| Crystal | Symmetry | Method | Remark | Result | lab value |
|---|---|---|---|---|---|
| Cs<sub>4</sub>InI<sub>5</sub> | I4, No. 79 | r2SCAN+rVV10 | - | volumetric mass density 4.00 g/cm^3; energy relative to competing phases 56 meV atom⁻¹; cohesive energy (E<sub>coh</sub>) 2.79 eV/atom | - |
| RbCu2I3 | Pnma | r2SCAN+rVV10 | - | volumetric mass density 4.93 g/cm^3; energy relative to competing phases 7 meV atom⁻¹; cohesive energy (E<sub>coh</sub>) 2.92 eV/atom | - |
| MgNb<sub>2</sub>O<sub>6</sub> | Pbcn, No. 60 | HSEsol | - | formation energy from the elements -2.90 eV/atom | formation enthalpy = -2576 kJ/mol (powder, DSC heat of reaction of MgO with Nb2O5) |
| Nb<sub>5</sub>Ga<sub>3</sub>(1 0 1) surface | I4/mcm, No. 140 | r²SCAN | - | electron work function 4.03 eV | - |
| clinohedrite (CaZnSiO<sub>4</sub>·H<sub>2</sub>O) | - | HSE | - | calculated band gap E<sub>g</sub> 5.61 eV | - |
| hcp Co | - | r²SCAN | - | volumetric mass density 9.21 g/cm^3; energy relative to competing phases 34 meV atom⁻¹; cohesive energy (E<sub>coh</sub>) 4.70 eV/atom; electronic density of states at the Fermi level N(E<sub>F</sub>) 0.79 per eV per atom | density = 8.9 g/cm³ (α, hexagonal), cohesive energy = 424.7 kJ/mol (298 K) |
| OsPdAl<sub>2</sub>(0 0 1) surface | P4/mmm, No. 123 | r²SCAN | - | γ<sub>surf</sub> 2.05 J/m² | - |
| Cu<sub>32</sub>Cd<sub>15</sub>PdO<sub>64</sub> | P1, No. 1 | r2SCAN+U | the magnetic order is undecided | magnetization M 0.02 μ_B/atom | - |